DFT results

According to MACE-MPA-0 (machine-learned potential), tetragonal Al2AgTi in P4/mmm, No. 123 (remark: without LO-TO splitting) has an ω_max(Γ) of 304 cm-1.
According to PET-OMat-S (machine-learned potential), tetragonal MoTiN in I4_1md, No. 109 (remark: without LO-TO splitting) has an ω_max(Γ) of 611 cm-1.
At the DFT-PBEsol level, α-Sc (remark: without LO-TO splitting) shows an ω_max(Γ) of 236 cm-1. As measured, Sc (P63/mmc) has a highest zone-centre phonon of 230.5 cm⁻¹ (inelastic neutron scattering).
At the SevenNet-l3i5 (machine-learned potential) level, hcp Mg in P6_3/mmc, No. 194 (+1% biaxial strain in the (0001) plane) (remark: without LO-TO splitting) shows an ω_max(Γ) of 220 cm-1. Measurements on unstrained Mg (hcp, P63/mmc) find a highest zone-centre phonon of 7.23 THz (290 K, Γ3+ mode, from force-constant fit to measured phonon data).
At the DFT-PBEsol level, B1 BaS (at 1.5 GPa) (remark: without LO-TO splitting) shows an ω_max(Γ) of 157 cm-1. In the lab, BaS (Fm-3m) at ambient pressure shows a highest zone-centre phonon of 150 cm⁻¹ (infrared reflection TO mode).
At the PET-OMAD-S (machine-learned potential) level, cubic GaPt in P2_13, No. 198 (remark: without LO-TO splitting) shows an ω_max(Γ) of 223 cm-1.
According to DFT-PBE, diamond (C) (remark: without LO-TO splitting) has an ω_max(Γ) of 1301 cm-1. In experiments on it, the highest zone-centre phonon is 1332.3 cm⁻¹ (diamond, triply degenerate, only first-order mode, Raman).
At the DFT-PBEsol level, CaC2 in I4/mmm (+1.6% biaxial strain in the (100) plane) (remark: without LO-TO splitting) shows an ω_max(Γ) of 1862 cm-1. Measurements on unstrained CaC2 (I4/mmm) find a highest zone-centre phonon of 1860 cm⁻¹ (powder).
According to DFT-PBEsol, GaAl3As4 in P-4m2 (remark: without LO-TO splitting) has an ω_max(Γ) of 385 cm-1.
According to DFT-r2SCAN, tetragonal Ti2MoHfN4 in I-4m2, No. 119 (remark: without LO-TO splitting) has an ω_max(Γ) of 585 cm-1.
According to DFT-r2SCAN, A15 V3Sn in Pm-3n (remark: without LO-TO splitting) has an ω_max(Γ) of 262 cm-1.
At the DFT-PBEsol level, rock-salt TiN in Fm-3m, No. 225 (remark: without LO-TO splitting) shows an ω_max(Γ) of 536 cm-1.
According to DFT-r2SCAN, trigonal TiHf2C2N in P-3m1, No. 164 (remark: without LO-TO splitting) has an ω_max(Γ) of 674 cm-1.
According to DFT-r2SCAN, CsCl-type AlRu (remark: without LO-TO splitting) has an ω_max(Γ) of 323 cm-1.
At the DFT-PBEsol level, NaCl-type RbI (at 4 GPa) (remark: without LO-TO splitting) shows an ω_max(Γ) of 115 cm-1. Measurements on RbI (Fm-3m) find a highest zone-centre phonon of 76 cm⁻¹ (film, far-infrared transmission).
According to DFT-PBEsol, tetragonal Al2InPAs2 in I-4m2, No. 119 (+1.5% biaxial strain in the (001) plane) (remark: without LO-TO splitting) has an ω_max(Γ) of 386 cm-1.
At the PET-OMat-S (machine-learned potential) level, B2 CuY (remark: without LO-TO splitting) shows an ω_max(Γ) of 141 cm-1.
At the SevenNet-l3i5 (machine-learned potential) level, rhombohedral Ba2N in R-3m, No. 166 (+2% biaxial strain in the (0001) plane) (remark: without LO-TO splitting) shows an ω_max(Γ) of 187 cm-1.
According to DFT-PBE, tetragonal ordered Ta0.5Nb0.5C in P4/mmm, No. 123 (remark: without LO-TO splitting) has an ω_max(Γ) of 599 cm-1.
According to PET-OMat-S (machine-learned potential), rhombohedral ordered AlP0.5As0.5 in R-3m, No. 166 (remark: without LO-TO splitting) has an ω_max(Γ) of 299 cm-1.
At the PET-OMAD-S (machine-learned potential) level, tetragonal AuLaSb2 in P4/nmm, No. 129 (remark: without LO-TO splitting) shows an ω_max(Γ) of 149 cm-1.
At the SevenNet-l3i5 (machine-learned potential) level, tetragonal MoRuTi2 in P4/mmm, No. 123 (remark: without LO-TO splitting) shows an ω_max(Γ) of 260 cm-1.
At the DFT-PBE level, cubic MgO in Fm-3m, No. 225 (remark: without LO-TO splitting) shows an ω_max(Γ) of 368 cm-1. In the lab, MgO (Fm-3m) shows a highest zone-centre phonon of 396.5 cm⁻¹ (rocksalt, single crystal, 295 K, infrared reflectance).
According to PET-MAD-S 1.6 (machine-learned potential), GaAl2Sb2As in I-4m2 (remark: without LO-TO splitting) has an ω_max(Γ) of 350 cm-1.